| Formula | Symmetry | Case | Functional | Result | lab value |
|---|---|---|---|---|---|
| Zn₂HgMgS₄ | P4̄m2 | - | TASK | computed smallest direct gap 2.630 eV | - |
| LiNaTeO₄ | I4̄ | - | HSE06 | computed smallest direct gap 5.037 eV | - |
| delafossite AgAlO2 | R-3m | - | r²SCANh | computed smallest direct gap 4.109 eV | - |
| ordered Ge₀.₁₂₅Si₀.₈₇₅ | P4̄m2 | +3% biaxial strain parallel to (001) | SCAN | computed smallest direct gap 0.490 eV | - |
| α-Ga2O3 | R-3c | -1.2% biaxial strain in the (10-10) plane | BLYP | computed smallest direct gap 2.119 eV | unstrained Ga2O3 (α (corundum), R-3c): smallest direct gap 5.3 eV |
| VCu₃S₂Te₂ | Cmm2 | - | PBEsol | computed smallest direct gap 0.974 eV | - |
| Cd2Zn2S3Se | Cmm2 | +1.2% uniaxial strain along [010] | PBEsol | computed smallest direct gap 1.106 eV | - |
| GeSi₂ | I4₁/amd | +1.6% biaxial strain parallel to (001) | HSEsol | computed smallest direct gap 0.728 eV | - |
| AgInTe2O8 | C2/m | +1.5% biaxial strain in the (001) plane | HSE06 | computed smallest direct gap 2.008 eV; energy relative to the unstrained cell 1.830 meV/atom; mean in-plane stress, positive in tension 1.122 GPa | - |
| ThSrF₆ | Fm3̄m | - | DD-r²SCANH | computed smallest direct gap 12.87 eV | - |
| B20 ruthenium monosilicide | - | -1.5% [001] uniaxial strain | GLLB-SC | computed smallest direct gap 0.402 eV | unstrained RuSi (P213): band gap 0.26 eV (electrical transport) |
| Cu₂Mg₂Ba₃As₄ | P3̄m1 | - | GW (G₀W₀@r²SCAN) | computed smallest direct gap 1.095 eV | - |